| formula | space group | case | method | remark | atomic volume [Å^3/atom] | measured |
|---|---|---|---|---|---|---|
| GeSi<sub>10</sub>C<sub>5</sub> | P3m1 | - | DFT-r2SCAN | - | 14.5 | - |
| ordered Mg<sub>0.2</sub>Zn<sub>0.8</sub>Se | I4/mmm | - | DFT-r2SCAN | - | 19.1 | - |
| Ta<sub>2</sub>WFe | P4/mmm | AFM, alternating (110) planes | DFT-PBEsol | - | 15.2 | - |
| SiO<sub>2</sub> | I4<sub>1</sub>/amd | - | MACE-MPA-0 (machine-learned potential) | - | 8.9 | SiO2 (P3221): volume = 12.54 Å³/atom (diffraction) |
| C<sub>2</sub>H<sub>5</sub>NO<sub>2</sub> | P1 | at p = 4 GPa | CHGNet 0.3.0+D3(BJ) (machine-learned potential) | - | 6.7 | C2H5NO2 (P1) at ambient pressure: volume = 7.68 Å³/atom (100 K, diffraction) |
| C<sub>6</sub>H<sub>4</sub>INO<sub>2</sub> | P-1 | at p = 1.5 GPa | rVV10 | - | 11.2 | - |
| Hg5Cu3 | P4/mmm | - | DFT-HSE06 | doubtful: it relaxed to a cell whose proportions differ from the given one's by over 8% | 18.2 | - |
| MnCoZn<sub>6</sub> | Fm-3m | - | DFT-r2SCAN | - | 13.3 | - |
| HfSn<sub>3</sub>O<sub>8</sub> | Cmmm | under biaxial strain of -2.25% in the (100) plane | MACE-MPA-0+D3(BJ) (machine-learned potential) | - | 12.0 | - |
| Cu<sub>9</sub>AuSn<sub>2</sub> | P4/mmm | - | DFT-r2SCAN | - | 13.7 | - |
| Sb<sub>2</sub>STe<sub>2</sub> | Cm | - | rev-vdW-DF2 | - | 29.5 | - |
| Pb<sub>2</sub>GeSe<sub>4</sub> | P2<sub>1</sub>/m | - | DFT-r2SCAN | - | 28.6 | - |